DFT results

Q: What does DFT (PBEsol) give for a Mn_Mg center in tetragonal MgTi in P4/nmm (1 out of 18)?
A: The substitution energy is 0.90 eV.

Task: estimate the DFT (PBEsol) result for Cu substituting for Rh (site 2 of 2) in HfRh6Sb in P4/mmm (1 in 24).
Answer: substitution energy 0.54 eV

Task: estimate the HISS result for a Cu_Mo center in wolframite-type MoNiO4 in P2/c (1 out of 4) (remark: not the ground state).
Answer: calculated widest gap near the Fermi level 1.153 eV, calculated gap between filled and empty levels 1.153 eV, net spin moment of the cell 5 μB and largest spin moment on one atom 1.326 μB
Experiment gives undoped MoNiO4 (P2/c) a band gap of 1.7 eV (polycrystal, 295 K, optical reflectance edge).

Task: estimate the HSE06 hybrid DFT result for rhombohedral Cd4HgS4Se (11-20) in R3m (6.2 Å slab).
Answer: ionization potential 6.29 eV

Task: estimate the HISS result for Mg2HgZnS4 in R3m.
Answer: calculated widest gap near the Fermi level 2.583 eV, calculated gap between filled and empty levels 2.583 eV, shear modulus (Hill average) 23.15 GPa, Young's modulus (Hill average) 62.22 GPa, elastic constant C11 102.1 GPa and elastic constant C12 48.57 GPa

Q: What does HSE06 hybrid DFT give for a neutral v_Cd center (site 6 of 6) in trigonal Cd6S2Se3Te in P3m1 (48-site supercell, all Δμ = 0 relative to the elemental phases) (remark: doubtful: it includes the strain energy of another functional's geometry)?
A: The formation energy is 4.04 eV.

Q: What does DFT-LDA give for monoclinic As8Mo2NbTa in Pm (remark: doubtful: it includes the strain energy of another functional's geometry)?
A: The energy of mixing from NbMoAs4 and TaMoAs4 in the P2/m structure is 0.104 meV/atom.

Q: What does rMS-RPBEl give for rhombohedral Al4Cu2Fe (10-11) in R-3m (10.5 Å slab)?
A: The calculated band gap is 0.00 eV.

Task: estimate the r2SCAN meta-GGA result for a neutral Sr_i center in rhombohedral O6SnSr4 in R-3c (supercell size: 44 atoms).
Answer: largest shift of a host atom 1.203 Å

Q: What does mBEEF give for tetragonal FeGaNbNi (100) in I-4m2 (5.8 Å slab)?
A: The density of states within about 0.2 eV of the Fermi level is 0.967 states/eV per atom.

Q: What does r2SCAN meta-GGA give for tetragonal GeSi3TaW in P4mm?
A: The lattice constant a is 3.267 Å and the lattice constant c is 8.064 Å.

Q: What does evGW0@r²SCAN give for a neutral Ba_i center in monoclinic Ba2O7PV in Cm (supercell size: 33 atoms) (remark: doubtful)?
A: The calculated widest gap near the Fermi level is 3.459 eV.

Task: estimate the r2SCAN meta-GGA result for hexagonal Al3NiTi2 (10-10) in P6_3/mmc (13.2 Å slab).
Answer: density of states within about 0.2 eV of the Fermi level 0.536 states/eV per atom, spin polarisation near the Fermi level -22.79 % and largest spin moment on one atom 1.108 μB

Q: What does r2SCAN meta-GGA give for a neutral In vacancy (4-fold site) in Ni3In7 in Im-3m (40-atom cell)?
A: The density of states within about 0.4 eV of the Fermi level is 0.360 states/eV per atom.

Q: What does r2SCAN meta-GGA give for hexagonal AlHfPt in P-62m?
A: The lattice constant a is 7.028 Å, the lattice constant c is 3.666 Å, the density is 12.72 g/cm³, the mean distance to the nearest neighbour is 2.669 Å and the shortest distance between two atoms is 2.563 Å.

Task: estimate the r2SCAN meta-GGA result for tetragonal IrTi2V2 (110) in I4/mmm (8.6 Å slab).
Answer: mean distance to the nearest neighbour 2.512 Å, distance between the film's outermost nuclei 6.603 Å and shortest distance between two atoms 2.376 Å